Simulation summary

crystal	space group	case	functional	theoretical minimum direct band gap [eV]	expt.
CuNb3O8	P21/c	based on the r2SCAN crystal structure	PBE0	2.58	smallest direct gap 1.45 eV (powder, optical absorption edge)
NaB15	Imma	-	PBE0	1.23	-
Li2In2SiS6	Cc	based on the r2SCAN crystal structure	DD-RSH-CAM with spin-orbit coupling	4.03	band gap 3.61 eV
lanthanum hafnium oxide pyrochlore	-	-	r2SCAN+D4	4.86	-
pseudo-hollandite TlCr5Se8	-	-	B3LYP	1.48	-
K2Te (potassium telluride)	Fm-3m	-	r2SCAN0	3.85	-
MnSiO3	P21/c	-	r2SCAN0	5.47	-
B1 samarium monotelluride	-	explicit 4f valence electrons, structure from r²SCAN+U	HSE06 hybrid DFT	1.09	band gap 0.63 eV (cubic, 4f-5d transition)
B1 yttrium mononitride	-	based on the r2SCAN crystal structure	r2SCAN0	2.51	smallest direct gap 1.45 eV (powder, optical absorption edge)
monoclinic gallia	-	based on the r2SCAN crystal structure	HSE06 hybrid DFT	4.20	smallest direct gap 4.76 eV (β, monoclinic)
TlAsSe2	P21/c	after r2SCAN+rVV10 structural relaxation	HLE17	1.33	-
orthorhombic lanthanum gallate	-	-	HSEsol	5.75	band gap 4.4 eV (orthorhombic perovskite)